First-principles data

crystal; space group; system; method; remark; result; experimental value
C15 Zn2Zr; Fd-3m, #227; -; DFT-r2SCAN; -; "longitudinal speed of sound 5.33 km/s; transverse speed of sound 3.14 km/s; Debye temperature 406 K"; Debye temperature = 327 K (cubic Laves phase, MgCu2 type, polycrystal, calorimetric, at 0 K, zero field)
BaMgF4; Cmc21; -; vdW-DF3-opt2; -; "lattice constant a 4.127 Å; lattice constant b 14.525 Å; lattice constant c 5.832 Å"; a = 4.124, b = 14.501, c = 5.817 Å (200 K, diffraction, on the paper's own axes)
double perovskite tricalcium tungstate; -; -; r2SCAN+D3; -; formation energy -3.11 eV/atom; formation enthalpy = -2930 kJ/mol (298 K, thermochemical tables)
monoclinic Li2MoO6Te; P21/c, #14; -; DFT (LDA); -; volume 11.4 Å³/atom; volume = 12.17 Å³/atom (293 K, diffraction)
tetragonal Ti-Ag compound Ti2Ag; I4/mmm, #139; -; DFT-PBE; -; "lattice constant a 2.935 Å; lattice constant c 12.091 Å"; a = 2.95 Å (MoSi2 type (C11b))
CdMoTeO6; P-421m; -; AM05; -; "lattice constant a 5.281 Å; lattice constant c 9.249 Å"; a = 5.286 Å (tetragonal)
beta-sodium disulfide; -; -; DFT-PBEsol; -; "lattice constant a 4.459 Å; lattice constant c 10.064 Å"; a = 4.494, c = 10.228 Å (X-ray rotation and powder photographs)
indium phosphide (InP); -; -; r2SCAN+rVV10; -; bulk modulus 71 GPa; bulk modulus = 71.1 GPa
orthorhombic lithium magnesium vanadium oxide LiMgVO4; Cmcm, #63; -; RPBE; -; "lattice constant a 5.765 Å; lattice constant b 8.765 Å; lattice constant c 6.371 Å"; a = 5.628, b = 8.612, c = 6.238 Å (293 K, diffraction, on the paper's own axes)
C15 Ru2La; Fd-3m, #227; -; BLYP; -; "spin moment of La 0.00 μB; spin moment of Ru 0.00 μB"; -
alpha-thorium dicarbide; C2/c, #15; -; optB88-vdW; -; "lattice constant a 6.741 Å; lattice constant b 4.263 Å; lattice constant c 6.735 Å; cell angle β 103.85 degrees"; a = 6.691, b = 4.231, c = 6.744 Å (monoclinic C2/c, powder, on the paper's own axes)
orthorhombic rubidium copper vanadium sulfide RbCu2VS4; Ama2, #40; -; vdW-DF3-opt2; -; formation energy -0.88 eV/atom; -
C15 NbCr2; Fd-3m; -; B3LYP; -; "spin moment of Nb 0.00 μB; spin moment of Cr 0.00 μB"; -
monoclinic ZnBa2Si2O7; C2/c, #15; -; DFT-r2SCAN; of the electrons alone, at long wavelengths; "refractive index 1.73; birefringence 0.0231"; -
perovskite potassium copper fluoride; I4/mcm, #140; -; r2SCAN, harmonic; without LO-TO splitting; highest zone-center phonon frequency 496 cm-1; -
orthorhombic cesium erbium zinc selenide CsErZnSe3; Cmcm, #63; -; DFT-PBE; -; volume 30.9 Å³/atom; volume = 29.45 Å³/atom (153 K, diffraction)
double perovskite WCaSr2O6; P21/c, #14; -; LAK; -; volume 14.1 Å³/atom; volume = 13.84 Å³/atom (293 K, diffraction)
L10 IrNb; -; -; optB88-vdW; -; "lattice constant a 2.874 Å; lattice constant c 3.894 Å"; a = 2.848, c = 3.859 Å (diffraction)
hauerite (manganese disulfide); -; -; DFT-PBEsol; -; spin moment of Mn 1.02 μB; ordered moment = 5 μB (pyrite, for Mn)
orthorhombic Mg10Si3O18H4; Pnn2, #34; -; revPBE+D3; -; "isotropic shear modulus 95.5 GPa; isotropic Young's modulus 235 GPa; isotropic Poisson's ratio 0.229; elastic constant C11 270 GPa; elastic constant C12 67.3 GPa; elastic constant C13 88.5 GPa"; Mg10Si3O18H4 (superhydrous B, Pnnm): shear modulus = 96.99 GPa (Hill average of single-crystal elastic constants), Poisson's ratio = 0.24 (Hill average of single-crystal elastic constants)
tarapacaite (potassium chromate); -; -; B3LYP; the highest polar mode's; TO phonon at Γ 963 cm⁻¹; -
rock-salt AgCl; Fm-3m; on the r2SCAN structure; CAM-B3LYP; -; calculated least direct gap 7.54 eV; smallest direct gap = 5.15 eV
hexagonal neodymium nickel boride Nd3Ni13B2; P6/mmm, #191; -; HSE06+D3; -; "lattice constant a 4.899 Å; lattice constant c 10.891 Å"; a = 5.026, c = 10.959 Å (298 K)
zinc-blende AlAs; F-43m; on the r2SCAN structure; TASK; -; calculated least direct gap 3.72 eV; smallest direct gap = 3.1 eV (300 K, at Gamma)
EuGe2-type strontium digermanide; -; -; vdW-DF3-opt2; -; volume 25.2 Å³/atom; volume = 25.11 Å³/atom (diffraction)
Heusler Ni2TiGa; Fm-3m; -; optB88-vdW; -; lattice constant a 5.883 Å; a = 5.88 Å (diffraction)
rock-salt yttrium monosulfide; -; -; DFT-r2SCAN; -; formation energy -2.26 eV/atom; -
monoclinic TlAsS2; P21/c, #14; -; AM05; -; volume 26.7 Å³/atom; volume = 25.65 Å³/atom (diffraction)
hcp zinc; P63/mmc, #194; -; LAK; -; "longitudinal speed of sound 4.36 km/s; transverse speed of sound 2.49 km/s; Debye temperature 325 K"; longitudinal speed of sound = 4.21 km/s (298 K), transverse speed of sound = 2.44 km/s (polycrystal, 295 K), Debye temperature = 310 K (hexagonal, approximate)
monoclinic MoCeO4Cl; Pc, #7; on the r2SCAN+U structure; HISS; -; calculated least direct gap 3.88 eV; -
iridarsenite (IrAs2); P21/c; on the r2SCAN structure; DFT-HSE06; -; calculated band gap 1.31 eV; optical gap = 1.0 eV (298 K, approximate)
cubic V2MnO4; -; -; LAK; -; volume 11.3 Å³/atom; volume = 11.04 Å³/atom (diffraction)